Simulation summary

compound & symmetry & functional & remark & result & lab value \\
\hline
Rb3SmEr2S6 & C2/m & r2SCAN+rVV10 & - & formation energy -2.17 eV per atom & - \\
rhombohedral GaRu$_{4}$Ti$_{3}$ & R$\bar{3}$m, No. 166 & DFT (r2SCAN) & - & reflectance (450 nm) 60 %; reflectance (550 nm) 59 %; reflectance (633 nm) 58 %; reflectance (650 nm) 57 % & - \\
NaLiTe & Pnma & r2SCAN+rVV10 shifted to the HSE06 gap & - & refractive index at long wavelengths 2.26; electronic permittivity 5.09; refractive index at 589 nm 2.40; birefringence at long wavelengths 0.010; birefringence at 589 nm 0.019; Abbe number 11 & - \\
SrIr6SiAs3 & P-6m2 & DFT (r2SCAN) & - & nearest neighbours (Ir–Si) 2.45 Å; nearest neighbours (Ir–As) 2.46 Å; nearest neighbours (Sr–As) 3.06 Å & - \\
BSe & R3m & r2SCAN+rVV10 & - & bulk modulus 52 GPa & - \\
monoclinic IrPt$_{5}$Sc$_{4}$ & C2/m, No. 12 & DFT (r2SCAN) & - & unscreened plasma energy of free electrons 4.07 eV; least unscreened plasma energy over polarisations 3.40 eV; lowest plasmon 12.63 eV; plasmonic quality −ε1/ε2 at 633 nm 0.21; sunlight absorbed by an opaque piece 40 %; daylight through a 10 nm film 27 % & - \\
rhombohedral BCl$_{2}$Hf$_{2}$ & R$\bar{3}$m, No. 166 & r2SCAN+rVV10 & - & absorption of a small sphere in water (400 to 700 nm) 19 μm²/μm³; absorption of a small sphere in water (700 to 1350 nm) 14 μm²/μm³ & - \\
monoclinic Ba$_{3}$Ge$_{2}$Zn$_{4}$ & C2/m, No. 12 & DFT (r2SCAN) & - & elastic constant (C46) -2.8 GPa & - \\
double perovskite bismuth nickel manganese oxide & P2$_{1}$/c, No. 14 & r2SCAN+U & - & electron mass (at 21° from the normal to the bc plane) 0.59 m_e; electron mass (along b) 0.70 m_e; electron mass (at 21° from c) 1.0 m_e & - \\
rhombohedral Br$_{12}$La$_{7}$N & R$\bar{3}$, No. 148 & r2SCAN+rVV10 & - & mean Bader charge (La) 1.55 e; mean Bader charge (N) -2.03 e; mean Bader charge (Br) -0.73 e & - \\
cerium zirconate pyrochlore & - & hybrid DFT (HSE06) & - & computed band gap 3.32 eV & - \\
triclinic C$_{24}$H$_{10}$Br$_{2}$F$_{8}$N$_{4}$ & P$\bar{1}$, No. 2 & r2SCAN+rVV10 & - & electrons per atom (filled shells, C 2p) 2.6; band centre from the valence band top (filled shells, C 2p) -5.31 eV; electrons per atom (filled shells, H 1s) 0.7; band centre from the valence band top (filled shells, H 1s) -5.81 eV; electrons per atom (filled shells, N 2p) 3.4; band centre from the valence band top (filled shells, N 2p) -3.84 eV & - \\
orthorhombic Pt$_{6}$Zn$_{5}$Zr & Cmmm, No. 65 & DFT (r2SCAN) & - & permittivity at 633 nm (ε1) 1.8; permittivity at 633 nm (ε2) 23 & - \\
BaAu2O4 & I41/a & DFT (r2SCAN) & - & volume 15.4 Å³ per atom & volume 15.14 Å³/atom (diffraction) \\
rhombohedral Ag$_{4}$Cl$_{9}$Rb$_{3}$ & R$\bar{3}$m, No. 166 & r2SCAN+rVV10 & - & volume 26.2 Å³ per atom & - \\
tetragonal Al$_{2}$Ca$_{5}$Ga & I4/mcm, No. 140 & DFT (r2SCAN) & - & electrons per atom (filled shells, Ga 4s) 1.7; band centre from the Fermi level (filled shells, Ga 4s) -5.59 eV; electrons per atom (filled shells, Ga 4p) 3.5; band centre from the Fermi level (filled shells, Ga 4p) -0.91 eV; electrons per atom (filled shells, Al 3p) 3.2; band centre from the Fermi level (filled shells, Al 3p) -1.31 eV & - \\
orthorhombic Ba$_{5}$GaO$_{11}$Rh$_{2}$ & Pnma, No. 62 & DFT (r2SCAN) & - & electrons per atom (filled shells, Ba 5p) 5.9; band centre from the valence band top (filled shells, Ba 5p) -11.61 eV; electrons per atom (filled shells, Ga 4s) 0.4; band centre from the valence band top (filled shells, Ga 4s) -6.14 eV; electrons per atom (filled shells, Ga 4p) 0.8; band centre from the valence band top (filled shells, Ga 4p) -3.81 eV & - \\
Y4InGe3 & Pmm2 & DFT (r2SCAN) & - & unscreened plasma energy of free electrons 3.41 eV; least unscreened plasma energy over polarisations 1.93 eV; lowest plasmon 14.17 eV; sunlight absorbed by an opaque piece 53 %; daylight through a 10 nm film 30 %; width of hyperbolic range 0.00 eV & - \\
orthorhombic EuIn$_{4}$Pd & Cmcm, No. 63 & DFT (r2SCAN) & metallic, and in good metals electrons carry most of the heat & bulk over shear modulus 2.11; longitudinal sound speed 3.46 km/s; transverse sound speed 1.86 km/s; mean sound speed 2.08 km/s; Debye temperature 215 K; minimum lattice thermal conductivity 0.48 W/(m K) & - \\
trigonal CCr$_{4}$Ga$_{2}$N & P$\bar{3}$m1, No. 164 & DFT (r2SCAN) & - & mean Bader charge (Cr) 1.02 e; mean Bader charge (Ga) -0.48 e; mean Bader charge (C) -1.54 e; mean Bader charge (N) -1.59 e & - \\
monoclinic Co$_{2}$Ge$_{2}$U & C2/m, No. 12 & DFT (r2SCAN) & - & shear modulus 56.5 GPa; Young's modulus 148 GPa; Poisson ratio 0.31; density 10.6 g/cm³; hydrostatic bulk modulus 127 GPa; universal anisotropy index 0.42 & - \\
orthorhombic FeMg$_{14}$NiO$_{16}$ & Pmmm, No. 47 & r2SCAN+U & - & bulk over shear modulus 1.35; longitudinal sound speed 9.26 km/s; transverse sound speed 5.65 km/s; mean sound speed 6.24 km/s; Debye temperature 883 K; minimum lattice thermal conductivity 2.6 W/(m K) & - \\
rhombohedral Ba$_{6}$NP$_{3}$ & R$\bar{3}$, No. 148 & r2SCAN+rVV10 & - & mean Bader basin volume (Ba) 32.4 Å³; mean Bader basin volume (P) 48.7 Å³; mean Bader basin volume (N) 22.5 Å³ & - \\
Pt2Ag3Zn4 & C2/m & DFT (r2SCAN) & - & interband ε2 (0.5 eV) 76; interband ε2 (0.75 eV) 56; interband ε2 (1 eV) 39; interband ε2 (1.25 eV) 21; interband ε2 (1.5 eV) 17; interband ε2 (2 eV) 8.2 & - \\